Calculated properties

Within GGA-PBEsol, TiVTa6 [P4/mmm] (remark: without LO-TO splitting) is found to have a highest zone-center phonon frequency of 236 cm-1.
Sn2Se3 (tin sesquiselenide) [R-3m] was studied in SCAN+rVV10, where its formation energy equals -0.35 eV/atom.
Within r²SCAN, CsLiWO4 (cesium lithium tungstate) [I-4] is found to have a volume of 20.7 Å³/atom.
zinc silicate-II (at 6 GPa) was studied in PET-OMAD-S (machine-learned potential), where its volume equals 10.9 Å³/atom. As measured, Zn2SiO4 (R-3) at ambient pressure has a volume of 12.42 Å³/atom (diffraction).
Within vdW-DF, Mg2Pd3Sb [P-3m1] (+2.4% biaxial strain in the (0001) plane) is found to have a density of states within about 0.2 eV of the Fermi level of 0.348 states/eV per atom and a mean in-plane stress, positive in tension of 3.688 GPa.
ordered Sc0.25Ga0.5Al0.25N [Pmm2] was studied in HSE12s, where its calculated smallest direct gap equals 4.115 eV.
VZn2 [P6/mmm] was studied in GGA-PBEsol (remark: not the ground state; doubtful), where its formation energy equals 0.07 eV/atom.
Within HSE, rock salt lanthanum phosphide [Fm-3m] is found to have a calculated band gap of 0.17 eV.